Calculated properties

Compound	Space group	System	Theory	Remark	Result	lab value
Y$_2$Sc$_5$InN$_8$	Cmmm, No. 65	-	DFT (r2SCAN)	-	calculated smallest direct gap 0.855 eV	-
WC-type VN	-	-	DFT (PBEsol)	-	mean Fermi velocity 2.449 10⁵ m/s	-
anatase (TiO$_2$)	-	-	revTPSS	-	calculated smallest direct gap 2.544 eV	smallest direct gap 3.5 eV (anatase)
cubic PbHfO3	Pm-3m	-	DFT (PBEsol)	-	mean electron effective mass 0.26 electron masses	-
BN	P$\bar{6}$m2, No. 187	-3% biaxial strain in the (0001) plane	GFN1-xTB (tight binding)	-	volume 9 Å³ per atom	unstrained BN (F-43m): volume 5.91 Å³/atom (diffraction)
Ga$_2$SeS	R3m, No. 160	-	SevenNet-l3i5+D3(BJ) (machine-learned potential)	-	lowest optical phonon at the zone centre (negative if imaginary) 52.37 cm⁻¹	-
PbSi3C4	P-43m	-	GFN1-xTB (tight binding)	-	bulk modulus 180 GPa	-
Ti$_3$Nb	Amm2, No. 38	-	DFT (PBEsol)	doubtful: it includes the strain energy of another functional's geometry	energy relative to the Pm-3m structure -38.41 meV/atom	-
MgSiN$_2$	R$\bar{3}$m, No. 166	-	DFT (PBEsol)	-	static dielectric constant 16	MgSiN2 (Pna21): static permittivity 9.5 (powder)
CuAu-ordered Ga$_2$PAs	-	-3% biaxial strain in the (001) plane, other dimensions held	DFT (PBE)	-	energy relative to the unstrained cell 22.28 meV/atom; mean in-plane stress, positive in tension -5.623 GPa	-
Re$_4$S$_5$Se$_3$	Pm, No. 6	-	PBE+D3(BJ)	-	density of states within about 0.4 eV of the Fermi level 0.300 states/eV per atom	-
GaBNAs	P3m1, No. 156	-	PBE+D4	without LO-TO splitting	highest zone-center phonon frequency 870 cm⁻¹	-
Cu$_2$SnSiO$_6$	R3, No. 146	-	MACE-MPA-0 (machine-learned potential)	-	elastic constant C11 244.0 GPa; elastic constant C12 146.2 GPa; elastic constant C13 43.59 GPa; elastic constant C33 111.5 GPa; elastic constant C44 -2.94 GPa	-
Sr$_6$Mn$_3$SnO$_{14}$	Amm2, No. 38	-	DFT (r2SCAN)	-	largest spin moment on one atom 2.870 μB	-
YLu$_2$ScO$_6$	R3, No. 146	+1% biaxial strain in the (11-20) plane	LAK	-	mean electron effective mass 0.55 electron masses	-
TaNb2CN2	C2	+1.2% biaxial strain in the (100) plane	PET-OMat-S (machine-learned potential)	-	energy relative to the unstrained cell 5.456 meV/atom; mean in-plane stress, positive in tension 6.506 GPa	-